First-principles data

ilmenite-type NaNbO<sub>3</sub> was studied in PBEsol, where its average volume per atom equals 12.8 Å^3/atom. In experiments on it, the volume is 12.83 Å³/atom (diffraction).

Within r2SCAN, Ca<sub>2</sub>HfO<sub>4</sub> [Pbca, No. 61] is found to have an average volume per atom of 13.8 Å^3/atom.

CaMgCl<sub>4</sub> [I4<sub>1</sub>/a, No. 88] was studied in r2SCAN+rVV10, where its total magnetic moment per atom equals 0.00 μB per atom.

WGe<sub>2</sub>(110) surface [I4/mmm, No. 139] was studied in r2SCAN, where its E<sub>surf</sub> equals 1.85 J/m2.

Within HSE06, RbYSn2O6 [P21/c] is found to have a theoretical E<sub>g</sub> of 2.90 eV.

Within r2SCAN, the (100) surface of ZrTiGeSi3 [C2] (remark: on (100), next to Si, Ti and Zr) is found to have a kinetic barrier to dissociative adsorption of N<sub>2</sub> gas with the r2SCAN meta-GGA of 0.07 eV and a N<sub>2</sub> dissociated-state energy with the fragments next to each other (r2SCAN meta-GGA) of -1.27 eV.

MgB<sub>2</sub>C<sub>2</sub> [P222<sub>1</sub>, No. 17] was studied in PBEsol, where its average volume per atom equals 9.4 Å^3/atom.

Within r2SCAN, rock-salt ZrS [Fm-3m] is found to have a theoretical E<sub>g</sub> of 0.00 eV. Experimentally, it has a band gap of 0 eV (NaCl type, a metal, no gap).

Cs<sub>4</sub>GeSiAs<sub>4</sub> [I222, No. 23] was studied in HSE06, where its theoretical minimum direct band gap equals 1.96 eV and its bandgap calculated with spin–orbit coupling (SOC) equals 1.56 eV.

Cu<sub>2</sub>Al<sub>3</sub>(01-11) surface [P-3m1, No. 164] was studied in r2SCAN, where its E<sub>surf</sub> equals 1.17 J/m2.

Within r2SCAN, KCo<sub>7</sub>AlAs<sub>24</sub> [R3, No. 146] (remark: the magnetic order is undecided) is found to have a total magnetic moment per atom of 0.03 μB per atom.

MnTaW<sub>6</sub>Se<sub>16</sub> [Amm2, No. 38] was studied in r2SCAN, where its maximum magnetic moment on an individual atom equals 2.30 Bohr magnetons, its volume magnetization μ<sub>0M</sub> equals 0.00 T and its E(lowest non-FM order) − E(FM) equals -57 meV per magnetic atom.

Within r2SCAN, CaNd<sub>2</sub>Os<sub>3</sub>Si<sub>9</sub>(100) surface [Fmm2, No. 42] is found to have an E<sub>surf</sub> of 1.52 J/m2.

Within r2SCAN, CsLa<sub>4</sub>Al<sub>2</sub>Si<sub>8</sub> [P-3m1, No. 164] is found to have a heat of formation of -0.53 eV per atom.

RbLiSi<sub>10</sub>O<sub>21</sub> [P2/c, No. 13] was studied in r2SCAN+rVV10, where its average volume per atom equals 13.2 Å^3/atom.

BiB<sub>3</sub>S<sub>6</sub> [P6<sub>3</sub>/m, No. 176] was studied in r2SCAN, where its heat of formation equals -0.47 eV per atom.

Within r2SCAN, a neutral Ca vacancy in Sr4CaSi3 [I4/mcm] is found to have a change in total cell magnetization due to one vacancy of 0.00 Bohr magnetons.

Within HSE06, Ca2Mg2ThGe3O12 [I-42d] is found to have a theoretical E<sub>g</sub> of 4.97 eV.

Hf<sub>3</sub>NbC<sub>4</sub> [P6<sub>3</sub>/mmc, No. 194] was studied in r2SCAN, where its mass per unit volume equals 11.56 g/cm³, its E<sub>hull</sub> (compound itself excluded from the hull) equals 63 meV per atom, its cohesive energy equals 7.92 eV per atom and its DOS at the Fermi level equals 0.21 per eV per atom.

Within HSE06, as a correction to r2SCAN+rVV10, LiCd<sub>2</sub>InS<sub>4</sub>(001) surface [P2/m, No. 10] (atoms: relaxed in HSE06) is found to have a HSE06 ionization potential of 7.29 eV and an EA (HSE06) of 4.92 eV.

LaZn<sub>3</sub>As<sub>3</sub>(11-23) surface [R-3, No. 148] was studied in r2SCAN, where its VBM depth below vacuum equals 4.33 eV.

RbSr<sub>2</sub>IO<sub>6</sub> [R-3, No. 148] was studied in r2SCAN, where its average volume per atom equals 16.5 Å^3/atom.

Within r2SCANh, ZnSc<sub>2</sub>Se<sub>4</sub> [Pnma, No. 62] is found to have a heat of formation of -1.67 eV per atom.

H<sub>i</sub> in Mg<sub>2</sub>ZnO<sub>3</sub> [Immm, No. 71] was studied in the study of a defect in DD-RSH-CAM (with r2SCAN+rVV10's lattice and size correction), where its DD-RSH-CAM donor level of H<sub>i</sub> below the conduction band minimum equals 1.07 eV, its defect acceptor level above the VBM (DD-RSH-CAM) equals 5.51 eV, its depth of the deepest CTL from the closest band edge (DD-RSH-CAM functional) equals 1.07 eV and its E<sub>f</sub>(H_i⁺) at the VBM (DD-RSH-CAM, relative to H<sub>2</sub> gas) equals -2.00 eV.